First-principles data

crystal & space group & system & theory & remark & result & measured \\
\hline
antifluorite Mg2C & - & (110) surface, 15.3 Å slab & TASK & - & electron affinity (EA) 2.43 eV & - \\
AgCuNiSn & #11 & (010) surface, 4.3 Å slab & DFT-PBEsol & - & density of states within about 0.2 eV of the Fermi energy 0.632 states/eV per atom & - \\
SnBiSe3 & #11 & - & DFT-PBEsol & - & density of states within about 0.2 eV of the Fermi energy 0.356 states/eV per atom; Hill shear modulus 12.26 GPa; VRH-averaged elastic modulus E 32.53 GPa; Poisson's ratio (Voigt–Reuss–Hill average) 0.327; polycrystalline longitudinal sound velocity 2.676 km s⁻¹; isotropic aggregate V_S 1.358 km s⁻¹ & - \\
KLiMgO2 & #12 & neutral Mg monovacancy (VMg), simulation box of 30 atoms & PBEsol+SOC & - & cell spin magnetic moment 1.999 μ_B; largest single-site spin moment (m_max) 0.444 μ_B; maximum absolute site-resolved orbital moment m_orb 0.006 μ_B & - \\
Sn4Ge4S3Se5 & #6 & Te substituting for S (TeS) (site 2 of 3), 1 out of 6 & DFT-HSE06 & doubtful: it includes the strain energy of another functional's geometry & energy of substitution 0.38 eV & - \\
Sc4Co2Au & #166 & - & r2SCAN+rVV10 & - & volume per atom 17.7 Å³/atom & - \\
Mg2VO3 & #71 & neutral vanadium monovacancy (v_{V}), simulation box of 48 atoms & MS1 & - & cell spin magnetic moment 1 μ_B; largest single-site spin moment (m_max) 2.548 μ_B & - \\
LaPd4Se2 & #136 & Ba substituting for La (BaLa), 1 out of 4 & SCAN+rVV10 & doubtful: it includes the strain energy of another functional's geometry & energy of substitution 0.81 eV & - \\
alpha-V2O5 & #59 & - & DFT-r2SCAN & - & volume per atom 12.7 Å³/atom & volume 12.80 Å³/atom (292 K, diffraction) \\
MgPtAgGa & #216 & - & PET-OMAD-S (machine-learned potential) & - & Hill shear modulus 26.67 GPa; VRH-averaged elastic modulus E 74.31 GPa; single-crystal elastic constant C11 125.6 GPa; single-crystal elastic constant C12 111.2 GPa; single-crystal elastic constant C44 58.61 GPa; Poisson's ratio (Voigt–Reuss–Hill average) 0.393 & - \\
Na2GeSe3 & #14 & - & r2SCAN+D3(BJ) & doubtful: it includes the strain energy of another functional's geometry & formation energy -0.90 eV per atom & - \\
Rh2PtIn & P4/mmm & Cd substituting for In, 1 in 8 & DFT-r2SCAN & - & energy of substitution 0.87 eV & - \\
Y2AgNi3Ge4 & #21 & Hf substituting for Y (HfY), 1 out of 6 & DFT-PBEsol & - & density of states within about 0.4 eV of the Fermi energy 0.455 states/eV per atom & - \\
HfTi3C2N2 & Pmmm & neutral Ti vacancy (next to 2 C and 4 N), 32-atom cell & DFT-r2SCAN & - & mean outward displacement of first-shell atoms from the defect site 0.120 Å; max. displacement of host atoms 0.150 Å & - \\
CoSe & R-3m & sheet, 4 layers & DFT (LDA) & - & work function Φ 4.64 eV & - \\
In3GaAl4SbAs7 & Pm & - & DFT-HSE06 & - & average distance from Sb to its 4 nearest neighbors 2.647 Å; average distance from As to its 4 nearest neighbors 2.543 Å & - \\
SiO2 & #122 & Li substituting for Si (LiSi), Li doping level: 12.5% & DFT-PBEsol & - & cell spin magnetic moment 3 μ_B; largest single-site spin moment (m_max) 0.498 μ_B & - \\
Zn3Ga2Se6 & #146 & S substituting for Se (SSe) (site 1 of 4), 1 out of 18 & MACE-MPA-0 (machine-learned potential) & - & energy of substitution -0.16 eV & - \\
Zr2Co2Sn & #65 & (100) surface, 7.8 Å slab & v2-sregTM & - & calculated electronic band gap 0.00 eV & - \\
CuAs2Se & #156 & - & rVV10 & - & density of states within about 0.4 eV of the Fermi energy 0.501 states/eV per atom & - \\
BaMgAg2In & #119 & (100) surface, 4.5 Å slab & GAM & doubtful & density of states within about 0.2 eV of the Fermi energy 0.451 states/eV per atom & - \\
Zr2B & #160 & neutral Zr monovacancy (VZr) (site 2 of 4), simulation box of 24 atoms & DFT-r2SCAN & - & density of states within about 0.4 eV of the Fermi energy 0.777 states/eV per atom & - \\
ScAlO3 perovskite & #62 & Li substituting for Sc (LiSc), 1 out of 8 & DFT-HSE06 & - & energy of substitution 9.31 eV & - \\
Nb6Mo5Al & #71 & (001) surface, 20.3 Å slab & optB88-vdW & - & work function Φ 5.11 eV & - \\